DFT results

With r2SCAN+U, we obtain for monoclinic FeThI5Br (#12) an atomic volume of 47 Å³ per atom. With r²SCAN, we obtain for orthorhombic HfNi3Au2 (#36) an atomic volume of 14 Å³ per atom. Calculations on orthorhombic BaSrI3 (#36) with r²SCAN yield an atomic volume of 44 Å³ per atom. With r2SCAN+rVV10, we obtain for tetragonal Tl2Ag3ScSe4 (#134) an atomic volume of 25 Å³ per atom. Calculations on LaYCl3 (C2/m) with HSEsol yield an atomic volume of 28 Å³ per atom. Calculations on LiLa2BiI6 (Cm) with r2SCAN+D4 yield an atomic volume of 41 Å³ per atom. With HSEsol, we obtain for tetragonal TlAlSe2 (#140) an atomic volume of 25 Å³ per atom. Calculations on orthorhombic NiSi (#59) with r²SCAN yield an atomic volume of 11 Å³ per atom. As measured, NiSi (Pnma) has a volume of 12.10 Å³/atom (diffraction). Calculations on monoclinic Na2TiO3 (#12) with r²SCAN yield an atomic volume of 11 Å³ per atom. With r²SCAN, we obtain for tetragonal MoO3 (#87) (non-spin-polarized) an atomic volume of 13 Å³ per atom. Measurements on MoO3 (Pnma) find a volume of 12.68 Å³/atom (diffraction). Calculations on rhombohedral FeInF6 (#148) with r²SCAN yield an atomic volume of 14 Å³ per atom. With GGA-PBE, we obtain for rhombohedral K2Ca(CO3)2 (#166) an atomic volume of 14 Å³ per atom. In experiments on K2Ca(CO3)2 (R-3m), the volume is 13.80 Å³/atom (diffraction).